Calculated properties

- CaCu5-type LaNi5 (space group P6/mmm): vdW-DF2 lattice parameter along the a axis 5.150 angstrom, unit cell dimension c 4.088 angstrom [lab value: a = 5.031, c = 3.982 Å (CaCu5 type, powder, secondary phase in two-phase alloy, XRD Rietveld refinement)]
- TlCl (space group Pm-3m): vdW-DF-cx lattice parameter along the a axis 3.785 angstrom [lab value: a = 3.838 Å (CsCl type (B2))]
- WAl4 (space group Cm): BLYP lattice parameter along the a axis 5.341 angstrom, b-axis lattice constant 18.108 angstrom, unit cell dimension c 5.318 angstrom, β 100.34 °
- CaCuP2O7 (space group P21/c): r²SCAN+rVV10 lattice parameter along the a axis 5.204 angstrom, b-axis lattice constant 7.998 angstrom, unit cell dimension c 13.184 angstrom, β 112.08 °
- Ca3WO6 (space group P21/c): DFT (PBEsol) lattice parameter along the a axis 5.499 angstrom, b-axis lattice constant 5.793 angstrom, unit cell dimension c 9.650 angstrom, β 124.44 ° [lab value: a = 5.54, b = 5.79 Å (powder XRD, on the paper's own axes)]
- Ge3 Ni1 Y1 (space group Cmmm): DFT (PBE) lattice parameter along the a axis 4.111 angstrom, b-axis lattice constant 21.702 angstrom, unit cell dimension c 4.104 angstrom [lab value: a = 4.06, b = 21.529, c = 4.063 Å (SmNiGe3-type orthorhombic, powder XRD, on the paper's own axes)]
- Bi1 O12 P3 Pb3 (space group Cc): vdW-DF3-opt2 lattice parameter along the a axis 10.421 angstrom, b-axis lattice constant 14.703 angstrom, unit cell dimension c 9.016 angstrom, β 125.22 °
- Ge2 Mn1 Na2 Se6 (space group I4/mcm): vdW-DF2 lattice parameter along the a axis 8.080 angstrom, unit cell dimension c 19.764 angstrom [lab value: a = 7.772, c = 19.077 Å (153 K, diffraction)]
- TbMnO3 (space group Pnma): RPBE lattice parameter along the a axis 6.034 angstrom, b-axis lattice constant 7.424 angstrom, unit cell dimension c 5.362 angstrom [lab value: a = 5.302, b = 5.856, c = 7.401 Å (orthorhombic distorted perovskite, single crystal, 300 K, Pbnm setting, diffraction, on the paper's own axes)]
- skutterudite RhAs<sub>3</sub>: vdW-DF3-opt2 lattice parameter along the a axis 8.526 angstrom [lab value: a = 8.443 Å]
- Na2ZnGe2Se6 (space group I4/mcm): r²SCAN+rVV10 lattice parameter along the a axis 7.745 angstrom, unit cell dimension c 18.720 angstrom [lab value: a = 7.757, c = 18.734 Å (293 K, diffraction)]
- smithsonite (ZnCO<sub>3</sub>) (space group R-3c): MS2 lattice parameter along the a axis 4.643 angstrom, unit cell dimension c 14.938 angstrom [lab value: a = 4.653 Å (smithsonite)]
- Cl4 Cu1 Rb2 (space group Cmce): rev-vdW-DF2 lattice parameter along the a axis 15.689 angstrom, b-axis lattice constant 7.042 angstrom, unit cell dimension c 7.043 angstrom [lab value: a = 15.534, b = 7.197, c = 7.187 Å (diffraction, on the paper's own axes)]
- skutterudite IrAs<sub>3</sub>: r²SCAN+D4 lattice parameter along the a axis 8.486 angstrom [lab value: a = 8.467 Å]
- Al6 Be1 O10 (space group P2<sub>1</sub>/c): rVV10 lattice parameter along the a axis 9.034 angstrom, b-axis lattice constant 14.003 angstrom, unit cell dimension c 9.674 angstrom, β 90.02 °
- monoclinic Li<sub>2</sub>CO<sub>3</sub>: DFT (r2SCAN) lattice parameter along the a axis 8.326 angstrom, b-axis lattice constant 4.980 angstrom, unit cell dimension c 6.145 angstrom, β 114.30 ° [lab value: a = 8.361, b = 4.977, c = 6.196 Å (298 K, neutron powder diffraction, on the paper's own axes)]